First-principles data

At the r2SCAN+rVV10 level, Fr2Te (Pnma) shows an E$_{f}$ of -1.2 eV atom⁻¹.

At the GGA-PBEsol level, TiNb$_{4}$Te$_{8}$ (P6$_{3}$/mmc) (remark: the magnetic order is undecided) shows a largest site-resolved magnetic moment of 0.23 Bohr magnetons, a magnetization of 0.01 T, an absolute spin polarisation at the Fermi level of 68 % and a FM stabilisation energy against the most favourable competing order of 1 meV per magnetic atom.

At the r²SCAN level, Ta$_{2}$Fe$_{3}$Co (P6$_{3}$/mmc) shows a compression modulus of 188 GPa.

According to r2SCAN+rVV10, MnS$_{2}$ (Fd-3m) has a volume of 18 Å^3/atom. Measurements on MnS2 (Pa-3) find a volume of 18.76 Å³/atom (diffraction).

At the r²SCAN level, LiHfPtAl (2 1 0) (F-43m) shows an E$_{surf}$ of 1.4 J/m².

At the r²SCAN level, Ba$_{2}$TiVO$_{6}$ (1 0 1) (I4$_{1}$/amd) (remark: may be polar) shows an E$_{surf}$ of 0.9 J/m².

At the r2SCAN+rVV10 level, chalcanthite (CuSO$_{4}$·5H$_{2}$O) shows a modulus of rigidity of 16 GPa and a Young's modulus E of 42 GPa.

According to r²SCAN, Ta$_{4}$NiH$_{5}$ (Pbcm) has a mass per unit volume of 13.85 g/cm^3, an energy above the convex hull of competing phases of 80 meV per atom, an energy of cohesion of 4.95 eV atom⁻¹ and a N(E$_{F}$) of 0.41 per eV per atom.

According to r²SCAN, Li3Pm2TlSn (R3m) has a modulus of rigidity of 31.6 GPa and a Young's modulus E of 77 GPa.

At the r2SCAN+rVV10 level, MoSiO$_{5}$ (P4/n) shows a volume of 12 Å^3/atom.

At the r2SCAN+rVV10 level, CuAl$_{2}$Sn$_{2}$P$_{5}$ (P-4) shows a volume of 22 Å^3/atom.

According to r²SCAN, LaB$_{3}$O$_{6}$ (C2/c) has a mass per unit volume of 4.21 g/cm^3, an energy above the convex hull of competing phases of 5 meV per atom and an energy of cohesion of 6.90 eV atom⁻¹. Experiment gives LaB3O6 (C2/c) a density of 4.2 g/cm³ (single crystal, X-ray density, X-ray diffraction).

According to r²SCAN, FeBe4Si (F-43m) has a modulus of rigidity of 176 GPa and a Young's modulus E of 401 GPa.

According to HSE, Mg$_{6}$ZnFe$_{17}$O$_{31}$N (P1) has a computed band gap E$_{g}$ of 2.7 eV.

According to r2SCAN+rVV10, In6As10O23 (Cm) has a volume of 14 Å^3/atom.

At the HSE level, LiCuZnIn$_{2}$Te$_{5}$ (P1) shows a computed band gap E$_{g}$ of 1.6 eV.